cubic intermetallic Ni2MnIn (Fm-3m)
functional: r2SCAN meta-GGA
total magnetic moment per atom: 1.24 Bohr magnetons per atom
measured: saturation moment per atom 1.1 μB

C14 TiCr2
functional: vdW-DF2
atomic volume: 14.1 Å³ per atom
measured: volume 14.05 Å³/atom (diffraction)

tetragonal BiOCl (P4/nmm)
functional: DFT-LDA
remark: without LO-TO splitting
ω_max(Γ): 477 1/cm

cubic bismuth silicon oxide (I23)
functional: MS2
unit-cell edge length a: 10.082 angstrom
measured: a = 10.104 Å (sillenite, single crystal)

nine-layer rhombohedral barium ruthenium trioxide
functional: r²SCAN0
formation enthalpy: -2.08 eV per atom

tetragonal TiRh
functional: MS2
atomic volume: 14.6 Å³ per atom
measured: volume 14.95 Å³/atom (diffraction)

cubic Laves phase yttrium dialuminide
functional: r²SCAN+rVV10
crystal cohesive energy: 4.53 eV per atom

orthorhombic strontium bismuth niobium oxide
functional: r²SCAN0
highest vibrational frequency at Γ including longitudinal-transverse optical splitting: 930 1/cm

inverse spinel ferrous orthotitanate (Imma)
functional: PBE+D3
remark: D3 may have made this false
atomic volume: 10.6 Å³ per atom
measured: Fe2TiO4 (Fd-3m): volume 11.14 Å³/atom (diffraction)

portlandite (calcium dihydroxide)
functional: SCAN
G_iso: 33.1 GPa
aggregate Young's modulus: 80.2 GPa
isotropic Poisson's ratio: 0.212
c11: 123 GPa
c12: 35.6 GPa
c13: 19.5 GPa
measured: shear modulus 21.2 GPa (single crystal, Brillouin scattering), Young's modulus 52.2 GPa (single crystal, Brillouin scattering), Poisson's ratio 0.23 (single crystal, Brillouin scattering), C11 99.28 GPa (portlandite), C12 32 GPa (portlandite, single crystal, Brillouin spectroscopy), C13 8.4 GPa (single crystal, Brillouin scattering)

scheelite-type SrMoO4 (I41/a)
functional: r²SCAN+D3
static εr: 9.2
measured: static permittivity 9.49 (ceramic, microwave frequency)

wurtzite-derived Zn2PN3
functional: B3LYP
formation enthalpy: -0.39 eV per atom

orthorhombic molybdenum hemicarbide
functional: rVV10
unit-cell edge length a: 4.785 angstrom
b-axis length: 6.106 angstrom
unit cell dimension c: 5.255 angstrom
measured: a = 4.731 Å (powder XRD, on the paper's own axes)

MgAl2O4 spinel (Fd-3m)
functional: r2SCAN meta-GGA
remark: of the electrons alone, at long wavelengths
refractive index n: 1.70
birefringence δ: 0.000
measured: refractive index 1.72 (mean index)

NiAs-type nickel sulphide
functional: DFT-LDA
formation enthalpy: -0.43 eV per atom
measured: formation enthalpy -92.8 kJ/mol (NiAs type, 298 K)

chalcopyrite zinc tin diarsenide
functional: HSE06 hybrid DFT
atomic volume: 25.5 Å³ per atom
measured: volume 25.04 Å³/atom (diffraction)